DFT results

Within r2SCAN, InLiN2Sr in P2/m is found to have an average volume per atom of 15 Å³ per atom.
Li2MgN3Ni3 in P-62m was studied in r2SCAN, where its average volume per atom equals 13 Å³ per atom.
Ge2N2O in Cmc2_1 was studied in r2SCAN, where its average volume per atom equals 14 Å³ per atom. In experiments on Ge2N2O (Cmc21), the volume is 13.68 Å³/atom (diffraction).
Within PBEsol, lithium zinc phosphide in P6_3mc is found to have an average volume per atom of 15 Å³ per atom. Experimentally, LiZnP (F-43m) has a volume of 16.08 Å³/atom (diffraction).
Within r2SCAN, dicalcium silicide in Fm-3m is found to have an average volume per atom of 31 Å³ per atom.
Br6GePbRb2 in Pc was studied in r2SCAN, where its average volume per atom equals 36 Å³ per atom.
Within r2SCAN, Pt3Se8V2 in Pbam is found to have an average volume per atom of 22 Å³ per atom.
chlorine in Cmce was studied in r2SCAN+D3, where its average volume per atom equals 26 Å³ per atom. As measured, it has a volume of 28.35 Å³/atom (100 K, diffraction).